First-principles data

Compound & Symmetry & Case & Theory & Remark & Result & observed \\
\hline
Rb$_2$NaZnF$_6$ & #225 & in the unit cell of K$_2$NaZnF$_6$ & SevenNet-0 (machine-learned potential) & without LO-TO splitting & highest Γ-point phonon frequency 397 cm⁻¹ & - \\
Ag5Sn & R32 & - & PET-MAD-S 1.6 (machine-learned potential) & - & ΔH$_f$ 0.01 eV atom⁻¹ & - \\
AuPd & #187 & - & DFT (PBEsol) & doubtful & ρ 15.94 g/cm3 & - \\
Al4GeHfO10 & Amm2 & at 10 GPa & HSE06+BSE & - & 589 nm refractive index with excitonic contributions included 1.880 & - \\
Pb$_3$Sn$_2$HgTe$_6$ & #12 & - & vdW-DF-cx & - & N(E) within ~0.4 eV of E$_F$ 0.277 states/eV per atom & - \\
TaNi$_2$Si$_2$ & #139 & - & DFT (PBEsol) & without LO-TO splitting & highest Γ-point phonon frequency 564 cm⁻¹ & - \\
C40 chromium disilicide & - & +3% strain applied along the [11-20] axis & hybrid DFT (HSE06) & without LO-TO splitting & highest Γ-point phonon frequency 509 cm⁻¹ & CrSi2 (P6222): highest zone-centre phonon = 456 cm⁻¹ (the highest Raman-active mode, at 295 K, by Raman spectroscopy, on a single crystal) \\
CaZn$_2$SeO$_6$ & #146 & - & MACE-MPA-0+D3(BJ) (machine-learned potential) & - & volume per atom 11.3 A^3/atom & - \\
Zr3IrZnNiAl3 & P-6 & - & DFT (r2SCAN) & - & 300 K lattice-scattering resistivity in the basal plane 115.1 uOhm cm; c-axis resistivity due to electron-phonon scattering at 300 K 22.50 uOhm cm; electron-phonon coupling constant λ 0.267; electron mean free path at 300 K 6.754 nm & - \\
NaAlSiSe$_4$ & #82 & - & DFT (PBEsol) & - & m$_e$* 0.63 m_e & - \\
Zn$_3$HgS$_3$Se & #38 & - & r2SCAN0 & - & calculated electronic band gap 2.96 eV & - \\
AgHg$_2$InSe$_4$ & #121 & - & SevenNet-l3i5 (machine-learned potential) & - & stiffness matrix element C44 18.19 GPa; Voigt-Reuss-Hill Poisson ratio ν$_{VRH}$ 0.365; longitudinal wave speed c$_L$ in a polycrystal 3.029 km s⁻¹; v$_t$ (polycrystal) 1.397 km s⁻¹; elastic Debye temperature θ$_D$ 150.8 K & - \\
Sr$_2$SnPbO$_6$ & #8 & - & DFT (PBEsol) & - & ΔH$_f$ -1.98 eV atom⁻¹ & - \\
vacancy-ordered double perovskite cesium zirconium bromide & - & - & rev-vdW-DF2 & doubtful & m$_e$* 1.62 m_e & - \\
magnesium oxide (MgO) & #156 & - & DFT (PBEsol) & - & calculated electronic band gap 3.45 eV & MgO (Fm-3m): band gap = 7.7 eV (direct, optical) \\
NbCu & P4/mmm & - & PBEsol+DMFT & - & maximum dynamically screened moment of a d shell in the paramagnetic state 0.138 μB; largest instantaneous d-electron local moment 1.760 μB; quasiparticle mass enhancement 1.107 & - \\